Computed values

ordered Cd0.5Zn0.5Se0.5Te0.5 in P3m1 by Stillinger-Weber (force field) -> lowest Γ-point phonon frequency excluding acoustic modes (imaginary reported as negative) 69.04 1/cm
fluorite-type PtAl2 in Fm-3m, +2% biaxial strain in the (001) plane, other dimensions held by RPBE -> DOS within ~0.2 eV of EF 0.414 states/eV per atom, average Fermi velocity 9.689 10⁵ m/s, strain energy 11.87 meV/atom, average in-plane stress (σxx + σyy)/2 (tensile > 0) 4.947 GPa
In3Al5P8 in P3m1 by PET-MAD-S 1.6 (machine-learned potential) -> lowest Γ-point phonon frequency excluding acoustic modes (imaginary reported as negative) 34.16 1/cm
V2Mn2O3F9 in P1 by PBE+U -> calculated band gap on the k-point mesh, which may exceed the true gap (0 if below 0.1 eV) 0.89 eV
W2Se3Te, sheet, +2.25% uniaxial strain in its plane, at right angles to a shortest lattice vector, other dimensions held by DFT-PBEsol (remark: doubtful) -> ionization energy 5.27 eV
hafnium tantalum vanadium nitride (HfTaV4N6) in P3m1, biaxially strained by -1.6% in the (10-10) plane by revPBE -> DOS within ~0.4 eV of EF 0.662 states/eV per atom
KInP2S7 in C2, biaxially strained by +3% in the (010) plane by DFT-PBEsol -> cell volume per atom 25.8 Å³ per atom; vs lab value: unstrained KInP2S7 (C2): volume 24.74 Å³/atom (diffraction)
gallium aluminum fluoride (GaAl2F9) in P4/mmm by HSE06@PBE -> calculated bandgap energy 7.94 eV
RbBe2BO3F2 in R32 by AM05 -> calculated minimum vertical band gap 6.283 eV; vs lab value: optical gap 8.18 eV (UV absorption edge)
zirconium antimonide (ZrSb2) in Fddd, biaxially strained by -0.75% in the (100) plane by MACE-MPA-0 (machine-learned potential) -> strain energy 1.476 meV/atom, average in-plane stress (σxx + σyy)/2 (tensile > 0) -1.405 GPa
intermetallic Li3Ga in Fm-3m, +1% axial strain in the [111] direction by DFT-PBE -> lattice parameter along the a axis 6.397 Å, ρ 2.298 g/cm^3, average nearest-neighbour interatomic distance 2.763 Å, minimum distance from Ga to its nearest neighbors 2.763 Å, longest Ga–neighbour distance in the first coordination sphere 2.790 Å, mean lateral strain ε_lat -0.128 %
scandium yttrium aluminum oxide (Sc2YAlO6) in P-6m2 by MACE-MPA-0 (machine-learned potential) -> bulk modulus K 143 GPa
hafnium molybdenum iron antimonide (HfMoFe2Sb2) in R3m, (0001)-plane biaxial strain: +1.5%, cell clamped out of plane by DFT-PBEsol -> average nearest-neighbour interatomic distance 2.489 Å, minimum distance from Hf to its nearest neighbors 2.635 Å, longest Hf–neighbour distance in the first coordination sphere 3.004 Å
Fe2SbBr in R-3m by DFT-PBEsol -> cell volume per atom 20.3 Å³ per atom
magnesium scandium aluminum oxide (MgScAlO4) in R3m, +1.6% axial strain in the [11-20] direction by DFT-PBEsol -> cell volume per atom 10.8 Å³ per atom
intermetallic Co9Cu5 in P3m1, biaxially strained by -0.8% in the (0001) plane by MEAM (force field) -> strain energy 1.521 meV/atom, average in-plane stress (σxx + σyy)/2 (tensile > 0) -2.721 GPa